formula	space group	case	method	result	experimental value
tetragonal K₂Au	#139	-	phonons alone in r2SCAN, at 300 K	mean free path of conduction electrons at 300 K with the r2SCAN meta-GGA 10.1 nm	-
Ba2SrNbO5(OH)	Cm	-	r²SCAN	net magnetization 0.00 μ_B/atom	-
orthorhombic NbH	#66	-	r²SCAN	min. optical phonon freq. 147 cm⁻¹; ω_max(Γ) without LO-TO splitting 1488 cm⁻¹; H Einstein frequency (other atoms held fixed) 1309 cm⁻¹	-
CoRuS4	P21/c	-	r²SCAN	net magnetization 0.17 μ_B/atom	-
cubic ZnIn₂S₄	-	-	r2SCAN+rVV10	volume per atom 21.3 Å³/atom	volume = 21.21 Å³/atom (diffraction)
RbCuH2	C2/c	temperature: 600, doping: 21	r²SCAN	Fermi surface complexity factor at an electron concentration of 10²¹ cm⁻³ and 600 K 1.5; ratio of the maximum n-type power factor along the best axis to the worst-axis power factor at the same carrier concentration and 600 K 2.7; Nv*K* (p = 10²¹ cm⁻³, T = 600 K) 2.9; p-type power factor anisotropy at 600 K (best-axis peak over worst-axis value at the same doping) 34.2	-
monoclinic CaZn₂AsP	#11	-	r²SCAN	E_form -0.82 eV/atom	-
hexagonal K₂TcH₉	#189	-	r²SCAN	hydrostatic piezoelectric charge coefficient 0.0 pC/N; max. piezoelectric shear coefficient d_shear 18.2 pC/N; highest piezoelectric coupling k² for thickness-shear vibration 4.2 %	-